Calculated properties

Formula; Space group; measured; Theory; Calculated band gap E_g [eV]
Be7Zn2HgTe10; C2, no. 5; -; r2SCAN+rVV10; 1.90
GeSeS; Pmmn; -; rev-vdW-DF2; 0.00
Y4Ba3O9; P6322, no. 182; Y4Ba3O9 (R3): band gap = 5.59 eV (powder, diffuse reflectance); DD-RSH-CAM with spin-orbit coupling; 6.36
TlPbLaSi3O9; P-1; -; HSE06; 4.40